Simulation summary

r²SCAN+rVV10, against HSE06's band edges run on Se2S7 in P31, As on Se's site finished: donor energy level below the bottom of the conduction band = 2.30 eV, defect acceptor level above the valence band edge = 1.83 eV, ionisation energy of the defect's deepest level with respect to the closer band edge = 1.15 eV, peak position of the acceptor luminescence band = 1.66 eV, classical capture barrier height in the configuration coordinate diagram = 4.04 eV
r²SCAN run on hexagonal Sb2 Zn1 Zr6(303̄1) slab in #189 finished: E_surf = 1.8 J m⁻²
HSE06 with spin-orbit coupling where it matters, averaged at 300 K, over all directions run on Be2SeS in Pmn21 finished: average hole effective mass (HSE06) = 0.51 m₀
r²SCAN run on RuOs in Pmma finished: formation energy = 0.0 eV atom⁻¹
HSE06 without dispersion (on r²SCAN+rVV10's structures) run on monoclinic In2 Mg2 Se5 in #6, scheme: MBD-FI, parts: layers finished: E_exf (HSE06, no dispersion) = 6.6 meV/Å^2
r²SCAN run on W8Ir2PtC7 in P-6m2, (0001) surface finished: E_surf = 1.9 J m⁻²
r²SCAN run on monoclinic Ni1 P6 Pt1(110) slab in #12 finished: E_surf = 0.9 J m⁻²
HSE run on monoclinic Fe1 Li1 O2 in #12 finished: formation energy = -1.9 eV atom⁻¹; vs lab value: Fe1 Li1 O2 (alloy, Fm-3m): formation enthalpy = -750.7 kJ/mol (solution calorimetry)
r²SCAN run on Ti4Pt2C3 in P-3m1 finished: volume = 12 Å³ per atom
HSE run on cubic O8 P2 V3 in #212 finished: largest atomic magnetic moment = 2.17 Bohr magnetons, saturation magnetic polarisation Js = 0.00 T, min(E_non-FM) − EFM = -212 meV per magnetic atom
r²SCAN+rVV10 run on monoclinic Ba5 La3 Sb6 in #4 finished: γ (most stable face and termination) = 0.63 J m⁻², work function Φ for the most stable facet and termination = 2.32 eV
r²SCAN+rVV10 run on SiAsSe in Pnna finished: volume = 25 Å³ per atom
r²SCAN run on tetragonal Cr1 Hf2 Si2 V1 in #115 finished: formation energy = -0.7 eV atom⁻¹
r²SCAN run on tetragonal Fe9 Ni8 Te4 in #83 finished: rigidity modulus = 37 GPa, Young's modulus = 97 GPa
r²SCAN run on orthorhombic N4 O1 Ta2 Ti1(001) slab in #63 (remark: may be polar) finished: E_surf = 1.9 J m⁻²
r²SCAN run on tetragonal Nb4 O1(100) slab in #139 finished: E_surf = 2.0 J m⁻²
r²SCAN+rVV10 run on monoclinic Hf3 O10 Se2 Zr3(100) slab in #14 finished: E_surf = 0.4 J m⁻²
r²SCAN run on Heusler Co₂FeSi(210) slab finished: work function Φ = 4.5 eV
r²SCAN+rVV10 run on orthorhombic B2 C2 Nd2 Se1 Te1 in #41 finished: crystallographic density Dx = 6.55 g/cm^3, energy relative to competing phases = 87 meV atom⁻¹, Fermi-level density of states = 0.05 per eV per atom
r²SCAN+U run on LiFeVO4 in Imma, element: O finished: energy to create one oxygen vacancy on a crystal facet = 2.40 eV
HSE run on monoclinic Ba3 Bi4 Br8 I4 Sr9 in #12 finished: net spin moment = 0.0 μ_B/atom
r²SCAN run on orthorhombic Ag2 S1(010) slab in #63 finished: E_surf = 0.3 J m⁻²
HSE run on orthorhombic O1 Zn1 in #65 finished: calculated electronic band gap = 2.2 eV; vs lab value: O1 Zn1 (hexagonal): band gap = 3.2 eV (300 K, direct)
r²SCAN run on n = 3 Ruddlesden-Popper Ca₄Ti₃O₁₀ finished: K0 = 165 GPa
r²SCAN run on trigonal Hf2 Lu2 N1 in #164 finished: volume = 20 Å³ per atom
r²SCAN run on monoclinic K1 Mo2 O5 in #12 finished: crystallographic density Dx = 5.07 g/cm^3, energy relative to competing phases = 138 meV atom⁻¹, E_coh per atom = 5.34 eV atom⁻¹, Fermi-level density of states = 0.22 per eV per atom
r²SCAN run on tetragonal Cs1 Re1 Ru1 Sc3 Sn1 in #139 finished: volume = 26 Å³ per atom
HSE run on orthorhombic Ba1 Cu2 S4 Sn1 in #40 finished: calculated electronic band gap = 2.1 eV; vs lab value: Ba1 Cu2 S4 Sn1 (trigonal, P31): band gap = 1.96 eV
r²SCAN+rVV10 run on K2TiS3 in Cmcm, (101) surface finished: E_surf = 0.4 J m⁻²
HSE run on orthorhombic O16 Sn7 Ti1 in #69 finished: calculated electronic band gap = 3.5 eV
r²SCAN run on inverse perovskite Ba₃PbN(211) slab finished: E_surf = 0.3 J m⁻²
r²SCAN run on sulvanite-type Cu3TaS4 in P-43m finished: crystallographic density Dx = 5.01 g/cm^3, energy relative to competing phases = -64 meV atom⁻¹, E_coh per atom = 4.65 eV atom⁻¹